Calculated properties

NiPtO4 (Cmmm) by hybrid DFT (HSE06) => largest magnitude of the magnetisation integrated over one Ni-centred atomic sphere 1.44 μ_B, largest magnitude of the magnetisation integrated over one Pt-centred atomic sphere 0.47 μ_B, largest magnitude of the magnetisation integrated over one O-centred atomic sphere 0.30 μ_B
perovskite MnTiO3 by r2SCAN+U => second-order elastic constant C44 93.8 GPa, second-order elastic constant C55 110 GPa, second-order elastic constant C66 98.2 GPa
Ag2GeSe2S (Cmc21) by r2SCAN+rVV10 shifted to the HSE06 gap => long-wavelength index of refraction 2.82, high-frequency dielectric constant ε_∞ 7.96, 589 nm refractive index 3.30, Δn (long-wavelength limit) 0.099, optical birefringence at 589 nm 0.576, photon energy at which the direct absorption coefficient reaches 1 μm⁻¹ 1.38 eV
BaSr2(PO4)2 (R-3m) by DFT (r2SCAN) => shear modulus of elasticity 44.5 GPa, Young's modulus of elasticity 115 GPa, Poisson's coefficient ν 0.29, ρ_calc 4.81 g/cc, B 90.7 GPa, Ranganathan–Ostoja-Starzewski anisotropy index 0.60
MgZr2 (C2/m) by DFT (r2SCAN) => volume per atom 22.9 A^3/atom
Cd[B(OH)4]2·2H2O (P2/c) by r2SCAN+rVV10 => hole mass m_h at 4 degrees from [101] 4.8 m0, m_h* along b 5.3 m0, hole mass m_h at 3 degrees from [10−1] 9.4 m0
VCuZn2 (P4/mmm) by DFT (r2SCAN) => R at λ = 450 nm 57 %, R at λ = 550 nm 56 %, R at λ = 633 nm 54 %, R at λ = 650 nm 54 %
ZnFe3(P2O7)2 (P21/c) by hybrid DFT (HSE06) => computed VBM–CBM gap 3.22 eV
CsNa3Hg (P21/m) by DFT (r2SCAN) => bare plasma frequency ω_pl 2.57 eV, Fermi-surface rms average of v_F 4.72 ×10⁵ m/s, interconnect figure of merit ρλ 37.2 ×10⁻¹⁶ Ω m², ω_p,min 1.90 eV, Drude plasma energy (maximum over directions) 2.91 eV, resistivity–mean free path product along the best axis 28.6 ×10⁻¹⁶ Ω m²
NH4NaS (R-3m) by hybrid DFT (HSE06) => computed minimum vertical gap between the valence and conduction bands 4.32 eV, computed E_g^SOC 4.12 eV
Cs2OsO2F4 (I4/mmm) by r2SCAN shifted to the HSE06 gap => n_⊥c (λ = 589 nm) 1.56, n (E ∥ c, λ = 589 nm) 1.97
K5CoO2Te (P4/mmm) by r2SCAN+rVV10 => 3p orbital population per K atom (occupied states) 6.0, normalized first moment of the occupied K 3p projected density of states about the VBM -14.90 eV, 3d orbital population per Co atom (occupied states) 7.5, normalized first moment of the occupied Co 3d projected density of states about the VBM -1.80 eV, 2p orbital population per O atom (occupied states) 5.2, normalized first moment of the occupied O 2p projected density of states about the VBM -3.52 eV
Na3LiBe2F8 (P21/c) by DFT (r2SCAN) => hole mass m_h at 23 degrees from [10−1] 40 m0
2H-MoS2 (P63/mmc) by r2SCAN+rVV10 => V_zz at the Mo nucleus -7.77 ×10²¹ V/m², EFG asymmetry parameter η at the Mo site 0.00, absolute value of eQV_zz/h at the molybdenum nucleus 4.13 MHz, highest-frequency Mo NQR line 1.24 MHz, V_zz at the S nucleus -5.61 ×10²¹ V/m², EFG asymmetry parameter η at the S site 0.00 [experimental value: field gradient asymmetry 0.01 (for Mo, by magic-angle-spinning NMR, on a powder), quadrupole coupling 3.61 MHz (for Mo, for ⁹⁵Mo, by magic-angle-spinning NMR, on a powder)]
ScMgIn (P63/mmc) by DFT (r2SCAN) => spectral width of the indefinite-permittivity range 0.00 eV, mean imaginary part of the interband dielectric function from 800 to 2500 nm 32
La2AlSi3 (Imm2) by DFT (r2SCAN) => 5d orbital population per La atom (occupied states) 2.3, centroid of the occupied La 5d PDOS (E_F = 0) -2.52 eV, 4f orbital population per La atom (occupied states) 0.2, centroid of the occupied La 4f PDOS (E_F = 0) -1.80 eV, 3p orbital population per Al atom (occupied states) 2.1, centroid of the occupied Al 3p PDOS (E_F = 0) -3.33 eV
PbOs(PO4)2 (C2/m) by DFT (r2SCAN) => magnetic moment per atom 0.00 μB/atom
CoIrS4 (P21/c) by DFT (r2SCAN) => orbital-resolved DOS at E_F for Co 3d (eV⁻¹ per Co atom) 0.10, orbital-resolved DOS at E_F for Ir 5d (eV⁻¹ per Ir atom) 0.059, orbital-resolved DOS at E_F for S 3p (eV⁻¹ per S atom) 0.099
La6YS8 (Fm-3m) by r2SCAN+rVV10 => orbital-resolved DOS at E_F for La 5d (eV⁻¹ per La atom) 0.63, orbital-resolved DOS at E_F for La 4f (eV⁻¹ per La atom) 0.15, orbital-resolved DOS at E_F for Y 4d (eV⁻¹ per Y atom) 0.63, orbital-resolved DOS at E_F for S 3p (eV⁻¹ per S atom) 0.050
CsAg2AtCl2 (P21/m) by r2SCAN+rVV10 => nearest-neighbour Ag–Cl distance 2.61 Å, nearest-neighbour Ag–At distance 2.95 Å, nearest-neighbour Cs–Cl distance 3.41 Å
NiMnTe2 (P21/c) by r2SCAN+rVV10 => N(E_F) 0.41 per eV per atom
Sr2YMoO6 (P21/c) by r2SCAN+U => E_above_hull 0.0 meV per atom, ρ_calc 5.44 g/cc
SnSbTe3 (P21/m) by r2SCAN+rVV10 => 5s orbital population per Sn atom (occupied states) 1.7, centroid of the occupied Sn 5s PDOS (E_F = 0) -6.71 eV, 5p orbital population per Sn atom (occupied states) 2.2, 5s orbital population per Sb atom (occupied states) 1.9, centroid of the occupied Sb 5s PDOS (E_F = 0) -8.98 eV, 5p orbital population per Sb atom (occupied states) 2.8
Sr5Ge2Sb2 (Cmce) by r2SCAN+rVV10 => V_zz at the Ge nucleus 1.19 ×10²¹ V/m², EFG asymmetry parameter η at the Ge site 0.53, absolute value of eQV_zz/h at the germanium nucleus 5.66 MHz, highest-frequency Ge NQR line 0.921 MHz, V_zz at the Sb nucleus 2.32 ×10²¹ V/m², EFG asymmetry parameter η at the Sb site 0.98